Q: What does r2SCAN+D3(BJ) give for monoclinic Mo2TiZrS8 (Cm)?
A: The electronic DOS in a window of about ±0.4 eV centered on the Fermi energy is 0.543 states/eV per atom, the highest Γ-point phonon frequency of the simulation cell is 395.5 cm^-1 and the mixing enthalpy with respect to Pm TiMoS4 and Pm ZrMoS4 is 6.241 meV/atom.

Q: What does HSE06 give for orthorhombic Co2Y2SiGe (Imma)?
A: The electronic DOS in a window of about ±0.4 eV centered on the Fermi energy is 0.308 states/eV per atom, the Voigt–Reuss–Hill shear modulus is 67.84 GPa, the E_Hill is 164.7 GPa, the highest Γ-point phonon frequency of the simulation cell is 371.0 cm^-1, the Voigt-Reuss-Hill Poisson ratio ν_VRH is 0.214 and the polycrystalline longitudinal sound velocity is 5.487 km/s.

Task: estimate the HISS+SOC result for monoclinic La3SbBiAs (C2/c) (pressurized to 0.5 GPa).
Answer: electronic DOS in a window of about ±0.4 eV centered on the Fermi energy 0.112 states/eV per atom

Task: estimate the r2SCAN result for monoclinic ZrHfY4N6 (C2/m) (-1.2% (001) biaxial strain).
Answer: electronic DOS in a window of about ±0.4 eV centered on the Fermi energy 0.183 states/eV per atom, elastic strain energy 5.465 meV/atom and average in-plane normal stress (+ tensile, − compressive) -5.503 GPa

Task: estimate the r2SCAN result for Hf2ZrSnSe4S4 (C2/m).
Answer: electronic DOS in a window of about ±0.4 eV centered on the Fermi energy 0.144 states/eV per atom

Task: estimate the r2SCAN result for TaVPd2 (P4mm).
Answer: electronic DOS in a window of about ±0.4 eV centered on the Fermi energy 0.809 states/eV per atom, highest Γ-point phonon frequency of the simulation cell 262.4 cm^-1 and mixing enthalpy with respect to P4/nmm TaPd and P4/nmm VPd 10.95 meV/atom

Q: What does r2SCAN give for rhombohedral Pd4BaO8 (R-3m) (remark: doubtful: a missing or small moment may come from starting with too little spin, or none)?
A: The electronic DOS in a window of about ±0.4 eV centered on the Fermi energy is 0.812 states/eV per atom.

Q: What does r2SCAN give for cubic CuGeSb (P2_13)?
A: The electronic DOS in a window of about ±0.4 eV centered on the Fermi energy is 0.451 states/eV per atom.

Q: What does optB88-vdW give for hexagonal NbSe2 (P6_3/mmc)?
A: The electronic DOS in a window of about ±0.4 eV centered on the Fermi energy is 0.649 states/eV per atom.

Task: estimate the mBEEF result for trigonal Nb6CN5 (P-3m1).
Answer: electronic DOS in a window of about ±0.4 eV centered on the Fermi energy 0.410 states/eV per atom

Task: estimate the r2SCAN result for tetragonal Ni2AuSi (I4/mcm).
Answer: electronic DOS in a window of about ±0.4 eV centered on the Fermi energy 0.498 states/eV per atom

Q: What does HSE06 give for CoPt4Zn (P4/mmm)?
A: The electronic DOS in a window of about ±0.4 eV centered on the Fermi energy is 0.351 states/eV per atom, the spin polarisation of the electronic states near the Fermi level is -5.80 % and the maximum local spin moment is 2.461 μB.

Task: estimate the SCAN+rVV10 result for trigonal Ti2CO (P-3m1).
Answer: electronic DOS in a window of about ±0.4 eV centered on the Fermi energy 0.485 states/eV per atom

Task: estimate the optPBE-vdW result for orthorhombic RuMoTi2N2 (Imm2).
Answer: electronic DOS in a window of about ±0.4 eV centered on the Fermi energy 0.660 states/eV per atom

Task: estimate the r2SCAN result for hexagonal Cu2Ni3Lu (P6/mmm).
Answer: electronic DOS in a window of about ±0.4 eV centered on the Fermi energy 0.786 states/eV per atom and highest Γ-point phonon frequency of the simulation cell 347.1 cm^-1

Task: estimate the LDA result for hexagonal Pt3Mo (P6_3/mmc).
Answer: electronic DOS in a window of about ±0.4 eV centered on the Fermi energy 0.828 states/eV per atom

Task: estimate the HSE06 result for tetragonal Mn2YGe2 (I4/mmm).
Answer: electronic DOS in a window of about ±0.4 eV centered on the Fermi energy 0.246 states/eV per atom, spin polarisation of the electronic states near the Fermi level -26.30 % and maximum local spin moment 4.164 μB
As measured, Mn2YGe2 (I4/mmm) has an ordered moment of 2.23 μB (for Mn, 2 K, neutron powder diffraction).

Task: estimate the WC result for cubic SnY6SiC2 (Fm-3m).
Answer: electronic DOS in a window of about ±0.4 eV centered on the Fermi energy 0.423 states/eV per atom

Q: What does HSE12s give for La2Co2RhNi (C2/m) (remark: doubtful: it relaxed to a cell whose proportions differ from the given one's by over 8%)?
A: The electronic DOS in a window of about ±0.4 eV centered on the Fermi energy is 0.479 states/eV per atom, the spin polarisation of the electronic states near the Fermi level is 12.31 % and the maximum local spin moment is 2.372 μB.

Task: estimate the GAM result for Cr2MoRh6Pt3 (C2/m).
Answer: electronic DOS in a window of about ±0.4 eV centered on the Fermi energy 1.180 states/eV per atom, spin polarisation of the electronic states near the Fermi level 33.93 % and maximum local spin moment 2.981 μB

Task: estimate the OFR2 result for tetragonal IrCu3Al8 (P422).
Answer: electronic DOS in a window of about ±0.4 eV centered on the Fermi energy 0.367 states/eV per atom

Q: What does OFR2 give for monoclinic Cu2GeSTe2 (Cm)?
A: The electronic DOS in a window of about ±0.4 eV centered on the Fermi energy is 0.319 states/eV per atom.

Task: estimate the BLYP result for orthorhombic Mg6Ni3RhCo2 (Immm).
Answer: electronic DOS in a window of about ±0.4 eV centered on the Fermi energy 0.982 states/eV per atom

Task: estimate the HSE06 result for tetragonal Zr2Si (I4/mcm).
Answer: electronic DOS in a window of about ±0.4 eV centered on the Fermi energy 0.354 states/eV per atom